First-principles data

orthorhombic Hf3TiB4 (space group Cmmm), at 3 GPa
functional: PBE
calculated energy band gap: 0.00 eV

TiRuO4 (space group P21/c), at 2.5 GPa
functional: BLYP
calculated energy band gap: 0.00 eV

GaAlBN3 (space group P3m1)
functional: PBEsol
calculated energy band gap: 2.87 eV

Mn6RuPtC2 (space group P4/mmm)
functional: LDA
remark: doubtful
calculated energy band gap: 0.00 eV

AlB2-type yttrium diboride, under biaxial strain of +2% in the (0001) plane, other dimensions fixed
functional: PBE
calculated energy band gap: 0.00 eV
measured: unstrained YB2 (P6/mmm): band gap 0 eV (metallic, no gap)

tetragonal CuZn2GaS4 (space group I-42m), -1.5% uniaxial deformation along [001]
functional: r²SCANh
calculated energy band gap: 2.55 eV

tetragonal CdZnTe2 (space group P-4m2)
functional: GW (G0W0 from PBE)
calculated energy band gap: 1.69 eV

CdI2-type magnesium chloride
functional: HSE06@PBE
calculated energy band gap: 6.92 eV
measured: MgCl2 (R-3m): band gap 7.5 eV (estimated from Cl K X-ray emission and absorption spectra)